DFT results

cubic gallium arsenide, sheared by +0.75% between the [110] and [001] axes / DFT-PBEsol / mean NN distance 2.460 Å / shortest As–neighbor distance in the first coordination shell 2.460 Å / longest As–neighbour distance in the first coordination sphere 2.468 Å
tetragonal ordered Ge₀.₂₅Si₀.₇₅ (P-4m2) / DFT-HSE06 / calculated direct gap Eg,dir 1.419 eV
magnesite (magnesium carbonate) / MS2 / harmonic average of the effective mass of holes over crystal directions 3.155 m_0
cubic zinc telluride / revPBE / volume per atom 30 A^3/atom; vs measured: volume = 28.08 Å³/atom (diffraction)
c-boron phosphide, 10 GPa / DFT-PBEsol / volume per atom 11 A^3/atom; vs measured: BP (F-43m) at ambient pressure: volume = 11.68 Å³/atom (diffraction)
tetragonal ordered ZnSe₀.₅S₀.₅ (P-4m2) / DFT-PBE / volume per atom 22 A^3/atom
cubic Hf₃TaC₄ (hafnium tantalum carbide) (Pm-3m) / DFT-PBEsol / volume per atom 12 A^3/atom
B2 AuY / DFT-r2SCAN / bulk resistivity at room temperature 26 uOhm cm
monoclinic Ga₂AlP₂Sb (Cm), fixed Ga₂AlP₂As cell / DFT-PBEsol / mean NN distance 2.341 Å / Sb-site bond length averaged over the 4 nearest neighbours 2.553 Å
B2 RhAl (Pm-3m), at 6 GPa / DFT-PBEsol / volume per atom 13 A^3/atom
B11 ZrAg (P4/nmm), at 6 GPa / DFT (LDA) / density of states N(E) averaged over approximately EF ± 0.2 eV 0.539 states/eV per atom / Fermi-surface average of vF 5.185 10⁵ m/s
zinc-blende beryllium selenide (F-43m), -2.25% equibiaxial strain in (001), other strain components zero / HSE06@PBE / calculated direct gap Eg,dir 5.826 eV; vs measured: unstrained BeSe (zincblende, F-43m): smallest direct gap = 5.5 eV (direct gap at zone centre)
zinc-blende aluminum phosphide / PBEsol on HSE06 bands + spin-orbit coupling / 300 K electron mobility averaged over x, y and z 525.2 cm²/Vs / hole mobility at 300 K averaged over x, y and z 96.84 cm²/Vs; vs measured: electron mobility = 80 cm²/(V s) (295 K, Hall mobility)
tetragonal HfVNbN₃ (hafnium vanadium niobium nitride) (I4mm) / r2SCAN+SOC / density of states N(E) averaged over approximately EF ± 0.2 eV 0.516 states/eV per atom
MgGeN2 (R3m) / DFT-PBEsol (remark: without LO-TO splitting) / maximum zone-center phonon frequency (no LO-TO splitting) 822 cm⁻¹
C (Fd-3m), +2% biaxial strain in the (001) plane / GW (G0W0@PBE) / calculated direct gap Eg,dir 6.807 eV; vs measured: unstrained C (diamond, Fd-3m): smallest direct gap = 7.02 eV (single crystal, 295 K, reflectance)
zinc-blende lithium bromide / DFT-PBEsol / VRH shear modulus G 6.16 GPa / E_Hill 16.84 GPa / elastic modulus C11 25.50 GPa / elastic modulus C12 18.81 GPa / elastic modulus C44 9.26 GPa; vs measured: LiBr (NaCl structure, Fm-3m): Young's modulus = 37.67 GPa (polycrystal, 298 K, Voigt-Reuss-Hill average of single-crystal constants, from single-crystal elastic constants); LiBr (rock salt, Fm-3m): shear modulus = 14.7 GPa (300 K, Hill average of single-crystal elastic constants, ultrasonic pulse)
orthorhombic YSc₂AlN₄ (yttrium scandium aluminum nitride) (Cmmm) / DFT-r2SCAN / ρ_calc 4.745 g/cm³ / mean NN distance 2.206 Å / lattice constant a 6.342 Å / unit-cell edge length b 9.076 Å / lattice constant c 3.183 Å / Al-site bond length averaged over the 6 nearest neighbours 2.158 Å
trigonal ordered AlP₀.₅As₀.₅ (P3m1), biaxially strained by +2.4% in the (11-20) plane / GFN1-xTB (tight binding) / volume per atom 22 A^3/atom
fluorite-type platinum dialuminide (Fm-3m) / DFT-PBEsol / electron-phonon coupling strength λ 0.404 / average distance an electron travels between collisions at 300 K 13.45 nm
tetragonal ordered Mg₀.₅Zn₀.₅S (P-4m2) / DFT-PBEsol / volume per atom 21 A^3/atom
LiZnSb (P4/nmm) / SevenNet-0 (machine-learned potential) (remark: without LO-TO splitting) / maximum zone-center phonon frequency (no LO-TO splitting) 238 cm⁻¹
cubic KBr (potassium bromide) (Fm-3m), fixed RbBr cell / DFT-PBEsol / harmonic average of the effective mass of holes over crystal directions 1.530 m_0
trigonal TaNbSi (tantalum niobium silicide) (P3m1) / DFT-PBEsol / bulk resistivity at room temperature 23 uOhm cm
hexagonal Y-Ga compound YGa₂ (P6/mmm), 2 GPa / vdW-DF-C09 / volume per atom 20 A^3/atom; vs measured: YGa2 (P6/mmm) at ambient pressure: volume = 21.10 Å³/atom (diffraction)
trigonal CaAlSiH (P3m1) / PBEsol on HSE06 bands + spin-orbit coupling / hole mobility at 300 K averaged over x, y and z 356.8 cm²/Vs / basal-plane hole mobility at 300 K 415.6 cm²/Vs / c-axis hole mobility at 300 K 239.1 cm²/Vs
lonsdaleite silicon / PET-MAD-S 1.6 (machine-learned potential) / volume per atom 20 A^3/atom; vs measured: Si (Fd-3m): volume = 20.02 Å³/atom (diffraction)
ScInN2 (R-3m) / DFT-PBEsol / low-frequency dielectric constant 43
α-tin, biaxially strained by -0.5% in the (001) plane / DFT-PBEsol (remark: without LO-TO splitting) / maximum zone-center phonon frequency (no LO-TO splitting) 185 cm⁻¹; vs measured: Sn (diamond cubic (alpha-Sn), Fd-3m): highest zone-centre phonon = 198 cm⁻¹ (film, 300 K, Raman spectroscopy)
trigonal CdAs₂O₆ (cadmium metaarsenate) (P-31m) / DFT-r2SCAN / effective mass of electrons 0.27 m_0
tetragonal Ti-Ag-Al compound TiAgAl₂ (P4/mmm) / DFT-r2SCAN / density of states N(E) averaged over approximately EF ± 0.2 eV 0.462 states/eV per atom / Fermi-surface average of vF 4.872 10⁵ m/s / VRH shear modulus G 66.51 GPa / E_Hill 168.2 GPa / elastic modulus C11 192.5 GPa / elastic modulus C12 80.14 GPa
cubic Mg-Cu compound MgCu₂ (Fd-3m) / PW91 / density of states N(E) averaged over approximately EF ± 0.2 eV 0.407 states/eV per atom